Within DFT (r2SCAN), BaSiTe3 (P-1) is found to have a volume of 37.5 Å³ per atom.
Within MS1, monoclinic Ga3GdO6 (C2/m) is found to have a volume of 12.6 Å³ per atom.
monoclinic AuV2 (C2/m) was studied in DFT (r2SCAN), where its volume equals 14.6 Å³ per atom.
Within DFT (PBEsol), monoclinic GeNiSiZr2 (C2/m) is found to have a volume of 16.1 Å³ per atom.
BiVO4 (C2) was studied in hybrid DFT (HSE06), where its volume equals 16.6 Å³ per atom. As measured, BiVO4 (Pbcn) has a volume of 13.51 Å³/atom (diffraction).
Within DFT (r2SCAN), orthorhombic Mg3SSi (Imma) is found to have a volume of 21.4 Å³ per atom.
tetragonal Hg2OS (I-42d) was studied in DFT (r2SCAN), where its volume equals 21.6 Å³ per atom.
Within DFT (r2SCAN), tetragonal AlCuPd2 (I4/mmm) is found to have a volume of 13.6 Å³ per atom.
tetragonal CsH4PdRb (P-4n2) was studied in SevenNet-l3i5 (machine-learned potential), where its volume equals 23.8 Å³ per atom.
tetragonal Ba2BiNSr (P4/mmm) was studied in DFT (r2SCAN), where its volume equals 32.3 Å³ per atom.
Rb2Na2Pb4SbAs3 (Cm) was studied in hybrid DFT (HSE06), where its volume equals 33.4 Å³ per atom.
Within DFT (r2SCAN), tetragonal N2VZr (P4/mmm) is found to have a volume of 10.9 Å³ per atom.
Within DFT (PBEsol), Sc4Sb4Se3S (I4mm) is found to have a volume of 22.1 Å³ per atom.
orthorhombic CdMg2Se2Te (Cmc2_1) was studied in DFT (r2SCAN), where its volume equals 29.2 Å³ per atom.
Within DFT (PBEsol), monoclinic AgAuNb10 (C2/m) is found to have a volume of 17.3 Å³ per atom.
Within EAM (force field), tetragonal AgAl2Zr2 (P4/mbm) (remark: doubtful: it relaxed to a cell whose proportions differ from the given one's by over 8%) is found to have a volume of 19.9 Å³ per atom.